Q: What does SevenNet-l3i5 (machine-learned potential) give for orthorhombic ZrSnHf₂Si₄O₁₆ (space group #71)?
A: The V/N is 10.4 Å^3/atom.

In the lab, V (Im-3m) shows a volume of 13.88 Å³/atom (diffraction).
Q: What does EAM (force field) give for body-centered cubic vanadium?
A: The V/N is 13.9 Å^3/atom.

Q: What does MACE-MPA-0 (machine-learned potential) give for monoclinic NaAgH₂O₂ (space group #5) (remark: doubtful: it relaxed to a cell whose proportions differ from the given one's by over 8%)?
A: The V/N is 12.9 Å^3/atom.

Task: estimate the GGA-PBE result for orthorhombic GaAlP₂ (gallium aluminum phosphide) (space group #26).
Answer: V/N 20.9 Å^3/atom